Cu$_{3}$PSSe$_{3}$ [Pmn2$_{1}$] / DD-r2SCANH with spin-orbit coupling / DD-r²SCANH E$_{g}$(min. direct) − E$_{g}$(fundamental) 0.00 eV
Ruddlesden-Popper Ba$_{2}$O$_{4}$Sn / HSE06 / calculated E$_{g}$^dir 4.81 eV / mass per unit volume 6.64 g/cm^3 / formation energy with respect to competing phases -31 meV/atom [measured: Ba2O4Sn (I4/mmm): density 6.4 g/cm³ (nanostructure, experimental, nanocrystalline powder, hydrostatic in toluene)]
KAlPo2 [I4/mcm] / r2SCAN, of the electrons alone, at long wavelengths / birefringence δ 0.381 / refractive index n 2.647
IrLu$_{2}$Mg$_{2}$ [I4/mmm] / r2SCAN+rVV10 (remark: the magnetic order is undecided) / largest local moment 0.30 μB / J$_{s}$ 0.03 T / magnitude of the spin polarisation P at the Fermi energy 11 %
K$_{2}$O$_{2}$Zn [Ibam] / r²SCAN / mass per unit volume 3.49 g/cm^3 / formation energy with respect to competing phases -18 meV/atom / cohesion energy 3.25 eV atom⁻¹ [measured: density 3.36 g/cm³ (single crystal, directly measured, not X-ray)]
P$_{2}$Si$_{3}$ [C2/m] / r²SCAN / formation energy per atom -0.10 eV atom⁻¹
BiMg$_{2}$O$_{6}$P [Cmcm] / HSE06 / magnetization M 0.00 Bohr magnetons per atom
ordered K$_{2}$Se$_{0.5}$S$_{0.5}$ [I4$_{1}$/amd] / HSE06 / calculated E$_{g}$^dir 3.13 eV
SrCaTi2O6 [Cmcm] / HSE06 / calculated E$_{g}$ 3.58 eV
B$_{4}$MgW [Cmmm] / r²SCAN / hyperbolic bandwidth 0.00 eV / CIE 1976 a,b chroma 2 / lightness index L* 73 / red–green coordinate a* 0.00 / CIELAB yellow-blue coordinate b* -2 / smallest eigenvalue of the plasma frequency tensor 1.67 eV
BaO$_{3}$Ta [Pm$\bar{3}$m], wavelength: 633, thickness: 200 / PBEsol, from the optical spectrum / free-carrier plasma frequency ω$_{p}$ 4.95 eV
As$_{2}$LaRu$_{2}$ [I4/mmm] / r²SCAN / e-ph-limited resistivity at 300 K, minimised over current direction 43.24 μΩ cm
AsGaHgS [R3m] / an independent-particle absorption spectrum (r2SCAN, shifted to HSE06's gap) / threshold energy hν for an absorption coefficient of 1 per micron 0.87 eV / independent-particle electronic dielectric constant 9.59 / spread in the absorption edge across light polarizations 0.49 eV / calculated absorption onset relative to the band gap 0.05 eV
F$_{3}$IPb$_{2}$ [P4/nmm] / r2SCAN+rVV10 / formation energy per atom -2.13 eV atom⁻¹
C$_{2}$GaLuZn [P3m1] / r2SCAN+D4 / magnetization M 0.00 Bohr magnetons per atom
CaCdLi [Imm2], wavelength: 670, thickness: 10 / PBEsol, from the optical spectrum / free-carrier plasma frequency ω$_{p}$ 4.55 eV
RhSSb [P2$_{1}$3] / HSE06 / calculated E$_{g}$^dir 1.83 eV
CaI$_{3}$Rb [Pnma] / r2SCAN+rVV10 / formation energy per atom -1.82 eV atom⁻¹
Bi$_{5}$Ce$_{3}$Ti [P6$_{3}$/mcm] / r2SCAN+rVV10 / formation energy per atom -0.86 eV atom⁻¹
Al$_{2}$Mg [I4/mmm] / r²SCAN / calculated E$_{g}$ 0.00 eV
Cu$_{2}$PdTe$_{4}$W [P$\bar{4}$2m], temperature: 300, bands: hse06, carriers: electrons, doping: 19 / perturbation theory (r2SCAN) / ion-clamped dielectric constant passed to AMSET 10.5
Mg3In5Al4C4 [P-3m1], wavelength: 633, thickness: 10 / r2SCAN+rVV10, for the best-conducting or the mean polarisation / E$_{pl}$ of the lowest plasmon mode (best-conducting or average polarization) 15.26 eV
ScHfNi2H6 [Amm2] / PBEsol, Reuss's bound at 300 K / bulk modulus in the Reuss approximation at 300 K calculated with the PBEsol functional 133 GPa
Br$_{2}$PbZr [P$\bar{3}$m1] / r2SCAN+rVV10 / mass per unit volume 7.00 g/cm^3 / formation energy with respect to competing phases 79 meV/atom / cohesion energy 4.07 eV atom⁻¹ / electronic density of states at the Fermi level N(E$_{F}$) 0.26 per eV per atom
AlLaSi$_{2}$ [P$\bar{3}$m1] / PBEsol / mean atomic volume 21.1 Å^3/atom [measured: volume 21.80 Å³/atom (diffraction)]
LaPt$_{5}$ [P6/mmm] / r²SCAN / magnetization M 0.00 Bohr magnetons per atom
F$_{6}$HfHg$_{3}$Se$_{2}$ [P$\bar{3}$m1] / GW (G₀W₀@r2SCAN) / calculated E$_{g}$ 4.17 eV
CaINZn [Cmcm] / r²SCAN / mean atomic volume 24.1 Å^3/atom
AgAuCl$_{6}$Cs$_{2}$ [I4/mmm] / r²SCAN (remark: or more) / largest principal value of the conduction-band effective mass tensor 50 m_0 / r2SCAN-calculated heaviest directional mass among electrons and holes 50 m_0
H$_{6}$NiOsSc [F$\bar{4}$3m] / a learned potential, on a structure that the potential relaxed and DFT didn't / volume after relaxation with a machine-learning interatomic potential instead of DFT 7.61 Å^3/atom / MLIP formation energy (MLIP-relaxed structure, no DFT relaxation) -0.192 eV atom⁻¹ / MLIP energy above competing phases (MLIP-relaxed structure, no DFT relaxation) 80 meV/atom
LaAu2Al2 [P4/nmm] / PBEsol / electrical resistivity at 300 K 29.1 μΩ cm
Dy$_{2}$Ni$_{2}$Sn [Immm] / r²SCAN (remark: 4f moments left out) / magnetization M 0.00 Bohr magnetons per atom